Calculated properties

formula & symmetry & system & method & remark & result & expt. \\
\hline
T2-B$_2$Mo$_5$Si & - & - & DFT-PBEsol & - & volume 12 Å³ per atom & volume 12.46 Å³/atom (diffraction) \\
ordered InSe$_{0.75}$S$_{0.25}$ & No. 156 & - & PET-OMAD-S+D3(BJ) (machine-learned potential) & - & energy of formation -0.5 eV per atom & - \\
InGaNAs & P3m1 & - & PET-MAD-S 1.6 (machine-learned potential) & - & bulk modulus 78 GPa & - \\
RuNiGe2 & P21/m & -2.4% biaxial strain in the (001) plane & DFT (LDA) & - & density of states within about 0.2 eV of the Fermi level 0.373 states/eV per atom; energy relative to the unstrained cell 13.24 meV/atom; mean in-plane stress, positive in tension -6.570 GPa & - \\
B2 RhZr & - & - & DFT-PBE & - & energy of formation -0.8 eV per atom & - \\
ordered GaP$_{0.5}$Sb$_{0.5}$ & No. 123 & - & WC & - & density of states within about 0.2 eV of the Fermi level 0.533 states/eV per atom & - \\
CdMnTe$_2$ & No. 123 & - & DFT-r2SCAN & not the ground state & net moment 1.2 μB per atom & - \\
cubic indium(III) arsenide & No. 216 & +3% (110) biaxial strain & AM05 & - & lowest optical phonon at the zone centre (negative if imaginary) 197.9 cm⁻¹ & - \\